We ran revPBE on trigonal NiCoRuSi$_6$ (P3m1, trigonal) (+3.6% shear deformation between [1$\bar{1}$00] and [11$\bar{2}$0]) and found that its DOS within ~0.2 eV of E$_F$ is 0.376 states/eV per atom.

We ran DFT (PBEsol) on monoclinic MoCrN$_2$ (Cm, monoclinic) and found that its volume per atom is 8.9 Å3/atom.

We ran r2SCAN meta-GGA on Cu2ZnSnSSe3 (Cm) (+3% biaxial strain in the (001) plane) and found that its energy difference ΔE with respect to the unstrained lattice is 8.825 meV per atom and its average in-plane stress (tensile positive) is 2.101 GPa.

We ran DFT (PBEsol) on Ti3SeS2 (Cm) (+0.8% uniaxial strain along [100]) and found that its volume per atom is 15.1 Å3/atom.

When hexagonal SnGa$_2$ (P6$_3$/mmc, hexagonal) is calculated with DFT (PBEsol), the volume per atom is 21.0 Å3/atom.

When monoclinic ordered HgS$_{0.5}$Se$_{0.5}$ (Cm, monoclinic) is calculated with Stillinger-Weber (force field), the Voigt–Reuss–Hill shear modulus is 21.29 GPa and the E$_{Hill}$ is 57.05 GPa.

We ran AM05 on trigonal MoHfN$_2$ (P$\bar{3}$m1, trigonal) (remark: doubtful: it includes the strain energy of another functional's geometry) and found that its E$_f$ is -0.96 eV per atom.

When orthorhombic ordered Si$_{0.5}$Ge$_{0.5}$ (Pmm2, orthorhombic) (-1.5% (001) biaxial strain) is calculated with Tersoff (force field), the volume per atom is 20.9 Å3/atom.

We ran SevenNet-l3i5 (machine-learned potential) on hexagonal AlMg$_4$Sr (P$\bar{6}$m2, hexagonal) and found that its incompressibility is 31 GPa.

When orthorhombic IrRu$_3$ (Imm2, orthorhombic) is calculated with DFT (PBEsol), the unit-cell edge length a is 2.699 angstrom, the lattice constant b is 8.540 angstrom, the unit-cell parameter c is 4.678 angstrom, the ρ is 15.26 g cm⁻³, the average nearest-neighbor distance ⟨d$_{NN}$⟩ is 2.639 angstrom and the distance from ruthenium to the closest atom in its first coordination shell is 2.639 angstrom.

When LiScFe2O4 (P4/mmm) (at 4 GPa) is calculated with DFT (PBE), the total magnetic moment per atom is 0.67 μB/atom.

We ran HSE06@PBE on tetragonal CdCaF$_4$ (P4/mmm, tetragonal) (same cell size and shape as CaMgF$_4$) and found that its computed lowest direct bandgap is 6.839 eV.

We ran DFT (PBEsol) on tetragonal Cu$_3$Sr$_2$O$_4$Br$_2$ (I4/mmm, tetragonal) (-1% uniaxial deformation along [001]) and found that its total magnetic moment per atom is 0.08 μB/atom.

When rhombohedral ordered In$_{1.5}$Al$_{0.5}$O$_3$ (R3, rhombohedral) (-2% (10$\bar{1}$0) biaxial strain) is calculated with DFT-LDA, the volume per atom is 11.0 Å3/atom.

When a 2D sheet of PbTaSe$_2$S$_2$ is calculated with DFT (PBEsol), the average nearest-neighbor distance ⟨d$_{NN}$⟩ is 2.528 angstrom, the vertical distance between the top and bottom atoms is 3.082 angstrom, the unit-cell edge length a is 3.562 angstrom, the lattice constant b is 6.973 angstrom and the average nearest-neighbor distance at the 6-coordinate Pb site is 2.863 angstrom.

We ran PW91 on cubic arsenic (Pm$\bar{3}$m, cubic) (remark: doubtful) and found that its mean Fermi speed is 15.85 10⁵ m/s.

We ran SevenNet-0 (machine-learned potential) on trigonal Ga$_2$ScYO$_6$ (P$\bar{3}$m1, trigonal) and found that its C44 is 98.99 GPa, its ν$_H$ is 0.315, its v$_L$ (polycrystal) is 7.165 km s⁻¹, its polycrystalline transverse sound velocity is 3.721 km s⁻¹ and its elastic Debye temperature θ$_D$ is 540.5 K.

When cubic LaAlO3 (Pm-3m) (-3% uniaxial strain along [001]) is calculated with DFT (PBEsol), the volume per atom is 10.5 Å3/atom. Measurements on unstrained LaAlO3 (Pm-3m) find a volume of 11.11 Å³/atom (diffraction).

When NbSbCl (P3m1) is calculated with PBE+D3(BJ), the ρ is 6.412 g cm⁻³, the average nearest-neighbor distance ⟨d$_{NN}$⟩ is 2.661 angstrom, the unit-cell edge length a is 3.168 angstrom, the unit-cell parameter c is 7.451 angstrom and the average nearest-neighbor distance at the 3-coordinate Nb site is 2.509 angstrom.

We ran DFT (PBE) on tetragonal MgSr$_2$Ge$_2$O$_7$ (P$\bar{4}$2$_1$m, tetragonal) and found that its computed lowest direct bandgap is 3.877 eV.

When tetragonal lithium indate (I4$_1$/amd, tetragonal) (-2.4% (001) biaxial strain) is calculated with PBE+D3 (remark: without LO-TO splitting), the highest optical phonon frequency at Γ is 616 1/cm.

When orthorhombic Pd$_3$Pt$_3$GeSi$_2$ (Amm2, orthorhombic) (+1.2% (001) biaxial strain) is calculated with DFT (PBEsol), the distance from Pd to its farthest first-shell neighbor is 2.842 angstrom and the perpendicular strain ε$_⊥$ along the (001) normal is -1.853 %.

We ran WC on hexagonal Co$_2$CO (P$\bar{6}$m2, hexagonal) (same cell size and shape as Cr$_2$CO) and found that its DOS within ~0.2 eV of E$_F$ is 0.962 states/eV per atom, its mean Fermi speed is 1.750 10⁵ m/s, its spin polarization around the Fermi energy is -83.35 % and its largest atomic spin magnetic moment is 0.988 μ_B.

We ran DFT (PBEsol) on pyrochlore Pb2Ta2O7 (Fd-3m) and found that its ρ is 9.652 g cm⁻³, its average nearest-neighbor distance ⟨d$_{NN}$⟩ is 2.085 angstrom, its unit-cell edge length a is 10.69 angstrom and its average nearest-neighbor distance at the 2-coordinate Pb site is 2.315 angstrom.